Q: What does r2SCAN+rVV10 give for C7H16F3NO3S [P-1] (at 1 GPa) (remark: doubtful: the cell isn't fully relaxed)?
A: The computed lowest direct bandgap is 6.903 eV.

Task: estimate the DFT-PBEsol result for K2TeAt6 [I4/m, #87].
Answer: computed lowest direct bandgap 1.224 eV

Q: What does DFT-PBEsol give for WCrPt6 [Pmm2, #25]?
A: The magnetic moment is 0.0 μ_B/atom.

Q: What does MACE-MPA-0 (machine-learned potential) give for CoNiCu [I4mm, #107]?
A: The volume per atom is 11 Å3/atom.

Q: What does rVV10 give for C8H14O6Te2 [P-1]?
A: The me* is 1.82 m_e.

Task: estimate the DFT (LDA) result for Ta3GaC2 [P63/mmc, #194] (remark: doubtful: it includes the strain energy of another functional's geometry).
Answer: formation energy per atom -0.7 eV atom⁻¹

Task: estimate the HSE06+D3(BJ) result for C3F3BrN2S3 [P21/m, #11] (keeping the C3H3BrN2S3 lattice).
Answer: computed lowest direct bandgap 2.401 eV

Q: What does DFT-r2SCAN give for ordered ZrSb0.5P0.5 [P63/mmc, #194]?
A: The electronic DOS in a window of about ±0.2 eV centered on the Fermi energy is 0.248 states/eV per atom.

Q: What does AM05 give for Y2Co4In3 [P-3m1] (remark: doubtful: it includes the strain energy of another functional's geometry)?
A: The formation energy per atom is -0.1 eV atom⁻¹.

Q: What does PET-OMat-S+D3(BJ) (machine-learned potential) give for C20Br14N4 [P-1] (at 3 GPa)?
A: The volume per atom is 16 Å3/atom.

Task: estimate the PBEsol+DMFT result for Co6Rh [C2/m, #12].
Answer: maximum PM-phase persistent d-shell moment 0.875 μB, instantaneous d-shell moment (maximum over sites) 1.659 μB and effective mass enhancement 2.356

Task: estimate the DFT-PBEsol result for Li2HgGeS2Se2 [Fmm2, #42] (-1% equibiaxial strain in (001)).
Answer: volume per atom 22 Å3/atom

Task: estimate the HSE12 result for 3R-molybdenum diselenide [R3m, #160] (uniaxially strained by -2% along [0001]).
Answer: computed energy gap 1.5 eV
When MoSe2 (R3m) is measured, the optical gap is 1.54 eV (nanostructure, 1 layer, photoluminescence).

Q: What does DFT-HSE06 give for KCdCrBr6 [P312, #149] (-0.5% equibiaxial strain in (0001))?
A: The ε⊥ (normal to the (0001) plane) is 0.724 %.

Q: What does r2SCAN+D3(BJ) give for C14H14N4O4 [P-1, #2] (at p = 4 GPa) (remark: doubtful)?
A: The me* is 2.13 m_e.

Q: What does PET-OMat-S (machine-learned potential) give for SrPd3Ge [Imma]?
A: The volume per atom is 21 Å3/atom.

Task: estimate the PBEsol+D3(BJ) result for Mg2Ga2S2Se3 [P-3m1].
Answer: volume per atom 21 Å3/atom

Q: What does DFT-r2SCAN give for Fe5CoAl2 [Pbam] (on the lattice of Fe5CoGa2)?
A: The computed energy gap is 0.0 eV.

Task: estimate the sX-LDA result for GeBiSbSe4 [Pm, #6] (ordered, space group Pm, 56% unlike pairs) (remark: doubtful: it includes the strain energy of another functional's geometry).
Answer: ΔE relative to the Pm ordered structure (67% unlike pairs) -3.497 meV per atom

Task: estimate the r2SCAN+rVV10 result for Ga2AlN2P [P63mc].
Answer: D_calc 4.493 g/cc, average distance from each atom to its closest neighbor 1.987 Å, length of lattice vector a 3.382 Å, lattice parameter c 16.82 Å and d_avg (P site to first-shell neighbours) 2.228 Å

Task: estimate the N12 result for Rh5Cu4 [I4/mmm, #139] (keeping the Rh5Pt4 lattice).
Answer: electronic DOS in a window of about ±0.2 eV centered on the Fermi energy 1.524 states/eV per atom, spin polarisation in the vicinity of the Fermi level -8.76 % and maximum site-projected spin moment 0.739 μB

Task: estimate the PET-OMat-S (machine-learned potential) result for MnAlB [C2/m] (+3.6% biaxial strain in the (001) plane, other dimensions held).
Answer: energy difference ΔE with respect to the unstrained lattice 27.63 meV per atom and mean in-plane stress (negative in compression) 10.45 GPa

Q: What does PET-OMAD-S (machine-learned potential) give for MgZn8 [I4/mmm, #139]?
A: The arithmetic mean of the Voigt and Reuss shear moduli is 5.67 GPa, the Young's modulus E in the Hill approximation is 16.63 GPa, the elastic stiffness coefficient c11 is 92.19 GPa, the elastic stiffness coefficient c12 is 91.48 GPa, the elastic stiffness coefficient c13 is 70.61 GPa and the elastic stiffness coefficient c33 is 113.6 GPa.

Task: estimate the MACE-MPA-0 (machine-learned potential) result for PbBi3Fe3TiO12 [R3, #146].
Answer: lowest optical phonon frequency at Γ (imaginary shown as negative) 49.75 cm^-1